We ran r²SCAN+U on LiCrSi2O6 (C2/c) (remark: the magnetic order is undecided) and found that its magnetic moment is 0.0 Bohr magnetons per atom.
When the (01-12) facet of α-quartz-type AlPO<sub>4</sub> is calculated with DFT-r2SCAN, the γ<sub>surf</sub> is 1.0 J m⁻².
We ran the RPA on a reaction (on r²SCAN's orbitals) on MgZrN2 (I41/amd) and found that its RPA energy released on O<sub>2</sub> uptake is 7.81 eV per molecule.
We ran DFT-r2SCAN on InAl<sub>3</sub>As<sub>4</sub> (P-43m) and found that its magnetic moment is 0.0 Bohr magnetons per atom.
When LuVO3 (Pnma) is calculated with PBEsol+DMFT at 600 K, paramagnetic, the largest DMFT instantaneous on-site magnetic moment (z component) is 2.14 μ_B, the largest long-lived local moment of the paramagnet along a single axis from dynamical mean-field theory is 1.92 μ_B and the paramagnetic bandgap E<sub>g</sub> calculated with DMFT is 0.95 eV.
We ran r²SCAN+rVV10 on wurtzite GaAs (P63mc) and found that its relative energy of the rock-salt structure is 373 meV per atom.
We ran DFT-HSE06 on Ca<sub>4</sub>TeS<sub>3</sub> (Pm-3m) and found that its computed VBM–CBM gap is 3.0 eV.
When CuVO3 (C2/c) is calculated with r²SCAN, of the electrons alone, at long wavelengths, the index of refraction is 3.327 and the optical anisotropy Δn is 1.269.
When BN (P6<sub>3</sub>/mmc) is calculated with DFT-HSE06, the computed direct gap E<sub>g</sub>^dir is 6.08 eV. In the lab, BN (hexagonal (h-BN), P63/mmc) shows a smallest direct gap of 6.4 eV (film, 300 K, photocurrent spectroscopy).
When the (011) facet of MnFeB (C2/m) is calculated with DFT-r2SCAN, the γ<sub>surf</sub> is 2.4 J m⁻².
When NaRhPb<sub>2</sub> (Cmcm) is calculated with DFT-r2SCAN, the heat of formation is -0.2 eV/atom.
We ran DFT-HSE06 on FeVTe<sub>3</sub> (P2<sub>1</sub>/m) and found that its computed VBM–CBM gap is 0.0 eV.
We ran DFT-r2SCAN on the (211) facet of Ti<sub>4</sub>GeSi<sub>7</sub> (I2<sub>1</sub>2<sub>1</sub>2<sub>1</sub>) and found that its γ<sub>surf</sub> is 1.9 J m⁻².
We ran DFT-r2SCAN on SrMg<sub>2</sub>Sb<sub>2</sub> (P-3m1) and found that its B<sub>0</sub> is 41 GPa.
When RbGe (P-43n) is calculated with DFT-r2SCAN, the theoretical density is 3.61 g/cm3, the decomposition energy ΔE<sub>d</sub> (compound minus competing phases) is -117 meV per atom and the crystal binding energy relative to isolated atoms is 2.59 eV/atom. In the lab, it shows a density of 3.66 g/cm³ (cubic, X-ray density).
We ran DFT-r2SCAN on NiTi<sub>2</sub>O<sub>5</sub> (Cmcm) and found that its computed VBM–CBM gap is 1.6 eV.
We ran DFT-r2SCAN on Sr<sub>2</sub>TeF<sub>2</sub> (I4/mmm) and found that its theoretical density is 4.96 g/cm3, its decomposition energy ΔE<sub>d</sub> (compound minus competing phases) is 16 meV per atom and its crystal binding energy relative to isolated atoms is 4.87 eV/atom.
When the (010) facet of HgSbP (I2<sub>1</sub>2<sub>1</sub>2<sub>1</sub>) is calculated with DFT-r2SCAN (remark: perhaps lowered by a distortion), the γ<sub>surf</sub> is 0.3 J m⁻².
We ran DFT-r2SCAN on the (100) surface of Nb4FeP (P4/mcc) and found that its workfunction is 4.1 eV.
We ran GW (G₀W₀@HSE06) on K<sub>2</sub>Ta<sub>3</sub>Cl<sub>9</sub> (C2/m) and found that its computed VBM–CBM gap is 3.0 eV.
When the (010) surface of Ca5(BO3)3F (Cm) is calculated with DFT-r2SCAN, the γ<sub>surf</sub> is 2.0 J m⁻².
We ran DFT-r2SCAN on SrCaMgSi2O7 (P21) and found that its modulus of rigidity (G) is 45 GPa and its elastic modulus (E) is 116 GPa.
We ran r²SCAN+rVV10 on La8GaSb5 (I-4) and found that its heat of formation is -1.2 eV/atom.
When AcOF (F-43m) is calculated with DFT-HSE06, the computed direct gap E<sub>g</sub>^dir is 6.52 eV.